Computed values

In the lab, BiOCl (P4/nmm) shows a formation enthalpy of -371 kJ/mol (298 K). When tetragonal BiOCl (space group P4/nmm) is calculated with HSE06 hybrid DFT, the formation energy is -1.23 eV/atom.
As measured, Cu2CdSiS4 (Pmn21) has a band gap of 2.45 eV (orthorhombic). We ran HSE06+D3 on wurtzite-stannite Cu₂CdSiS₄ and found that its computed band gap is 2.49 eV.
In the lab, Mg2Ge (Fm-3m) shows a bulk modulus of 54.6 GPa (Voigt average from measured stiffnesses). We ran revTPSS on antifluorite Mg₂Ge and found that its bulk modulus is 54 GPa.
When Sr2TiO4 (I4/mmm) is measured, a = 3.884, c = 12.6 Å (K2MgF4 type). We ran BLYP on Ruddlesden-Popper Sr₂TiO₄ and found that its lattice constant a is 3.956 Å and its lattice constant c is 12.779 Å.
Measurements on B4 Ce1 (P4/mbm) find a volume of 10.64 Å³/atom (diffraction). We ran r2SCAN meta-GGA on B4 Ce1 (space group P4/mbm) and found that its volume is 10.5 Å³/atom.
In the lab, Mn5Si3 (P63/mcm) shows an ordered moment of 2.3 μB (for Mn, the largest of the sites' moments). We ran HSE06+D3 on hexagonal Mn5Si3 (space group P63/mcm) and found that its spin moment of Mn is 3.54 μB.
As measured, Sn (Fd-3m) has a C11 of 69 GPa (cubic, single crystal) and a C12 of 29 GPa (diamond). As measured, Sn (I41/amd) has a Poisson's ratio of 0.34 (298 K). As measured, Sn (tetragonal (white tin), I41/amd) has a Young's modulus of 53 GPa. As measured, Sn (β-Sn (white), I41/amd) has a shear modulus of 19.9 GPa. We ran OFR2 on α-Sn and found that its isotropic shear modulus is 24.4 GPa, its isotropic Young's modulus is 57.7 GPa, its isotropic Poisson's ratio is 0.184, its elastic constant C11 is 52.7 GPa, its elastic constant C12 is 19.3 GPa and its elastic constant C13 is 19.3 GPa.
When Nd2Zr2O7 (space group Fd-3m) is calculated with RPBE (remark: the highest polar mode's), the TO phonon at Γ is 461 cm⁻¹.
Experimentally, SrTe (Fm-3m) has a smallest direct gap of 3.6 eV (optical spectroscopy). When rock-salt SrTe (space group Fm-3m) (on the r2SCAN+rVV10 structure) is calculated with G₀W₀@r2SCAN, plus r2SCAN's shift by spin-orbit coupling, the computed band gap is 3.03 eV.
When spinel CdIn₂O₄ is calculated with revPBE+D3, the computed band gap is 1.07 eV.
As measured, KClO3 (P21/m) has a formation enthalpy of -397.73 kJ/mol, or -0.82444 eV/atom (298.15 K). We ran B3LYP on monoclinic KClO₃ and found that its formation energy is -0.67 eV/atom.
As measured, KMnF3 (Pm-3m) has a volume of 14.68 Å³/atom (240 K, diffraction). When cubic perovskite KMnF3 (space group Pm-3m) is calculated with PBE+D3, the volume is 15.1 Å³/atom.
When H4 Mg10 O18 Si3 (superhydrous phase B, Pnnm) is measured, the bulk modulus is 132.2 GPa (300 K, Birch-Murnaghan fit, pressure derivative fixed at 5.8, in situ X-ray diffraction). When H4 Mg10 O18 Si3 (space group Pnn2) is calculated with HSE06+D3, the bulk modulus is 161 GPa.
In the lab, TaSi2 (P6422) shows a volume of 14.47 Å³/atom (diffraction). We ran optB88-vdW on C40 TaSi2 (space group P6422) and found that its volume is 14.8 Å³/atom.
As measured, FeS2 (Pa-3) has a formation enthalpy of -178.2 kJ/mol. We ran BEEF-vdW, with its ensemble's spread on cubic FeS₂ and found that its formation energy is -0.42 eV/atom.
When EuVO4 (I41/amd) is measured, a = 7.236, c = 6.365 Å (tetragonal zircon-type, 300 K, powder XRD). We ran r2SCAN+D4 on tetragonal EuVO₄ (space group I4₁/amd) and found that its lattice constant a is 7.226 Å and its lattice constant c is 6.352 Å.
When BiCu3S3 (P212121) is measured, the optical gap is 1.4 eV (direct forbidden Tauc fit, optical absorption). When BiCu3S3 (space group P212121) is calculated with BLYP, the computed band gap is 0.82 eV.
In experiments on AgTaO3 (R3c), the volume is 12.10 Å³/atom (diffraction). We ran r2SCAN+D4 on rhombohedral AgTaO₃ (space group R3c) and found that its volume is 12.0 Å³/atom.
Measurements on FePt (P4/mmm) find a = 2.722, c = 3.7 Å (diffraction). We ran RPBE on L10 FePt (space group P4/mmm) and found that its lattice constant a is 2.754 Å and its lattice constant c is 3.792 Å.
When BaSm2ZnO5 (Pnma) is measured, the static permittivity is 18.5 (ceramic, microwave frequency (GHz)). When BaSm2ZnO5 (space group Pnma) is calculated with B3LYP, the static dielectric constant is 25.8.
When Li2 Mo1 O4 (space group R3̄) is calculated with HSEsol, the electronic permittivity is 2.72.
Experimentally, CuSO4 (Pnma) has a volume of 11.27 Å³/atom (100 K, diffraction). When chalcocyanite (CuSO₄) is calculated with rev-vdW-DF2, the volume is 11.5 Å³/atom.
In the lab, LaGaO3 (Pnma) shows a volume of 11.74 Å³/atom (diffraction). We ran DFT (PBEsol) on orthorhombic LaGaO3 (space group Pnma) and found that its volume is 11.7 Å³/atom.
When vacancy-ordered double perovskite Rb2SnBr6 (space group Fm-3m) (on the r2SCAN+rVV10 structure) is calculated with QSGW with the vertex, the computed band gap is 3.75 eV.